Compound, Symmetry, Case, Theory, Remark, Enthalpy of formation [eV atom⁻¹], expt.
Ge3SnS2Se2, #25, -, HSE06, doubtful: it includes the strain energy of another functional's geometry, -0.19, -
BaZrAs2, P63/mmc, -, vdW-DF2, -, -1.12, -
MgCdCu3Sn, #186, -, HSE06, -, -0.10, -
K2GeBr6, #87, -, PBEsol, -, -1.24, -
MoSeTe, Cm, -, rev-vdW-DF2, -, -0.45, -
Hf2BiAs, #166, -, r2SCAN+rVV10, -, -0.63, -
B2 indium monophosphide, -, -, RPA@r2SCAN, -, 0.35, "InP (F-43m): formation enthalpy -75 kJ/mol (298 K, thermochemical tables)"
BeLi2SiTe4, #121, -, r2SCAN, -, -0.57, -
PN2F5, #71, -, rev-vdW-DF2, doubtful: two programs disagree under rev-vdW-DF2, -1.86, -
Ga2B4As3Sb3, #156, -, r2SCAN, -, 0.08, -
InAl3N2As2, #8, -, PBEsol, -, -0.42, -
CdCu2ZnO4, #65, -, LDA, -, -1.18, -
Ti5Fe, #12, -, r2SCAN, doubtful: it includes the strain energy of another functional's geometry, -0.02, -
Sr2Mn4Si3Ge, #38, -, r2SCAN, doubtful: it includes the strain energy of another functional's geometry, -0.34, -
MnCoGa, #107, -, r2SCAN, -, -0.28, -
Zr2NbSb, #40, -, r2SCAN, -, -0.39, -
Hf2MnCo3, R-3m, -, LDA, -, -0.41, -
Ag2InSbSe4, #67, -, SevenNet-0 (machine-learned potential), -, -0.25, -
scandium orthoarsenate (ScAsO4), #14, -, LDA, doubtful: it includes the strain energy of another functional's geometry, -2.51, -
Pb8S5Se3, C2/m, C2/m order with 38% unlike pairs, r2SCAN, -, -0.67, -
Li2HAsS4, #1, -, LDA, doubtful: it includes the strain energy of another functional's geometry, -0.62, -
La3SnO2, #139, -, HSE06, doubtful: it includes the strain energy of another functional's geometry, -2.34, -
K2Cd, #191, -, PBEsol, -, 0.14, -
Mo3Ru3Ga2, R3m, -, PET-MAD-S 1.6 (machine-learned potential), -, -0.17, -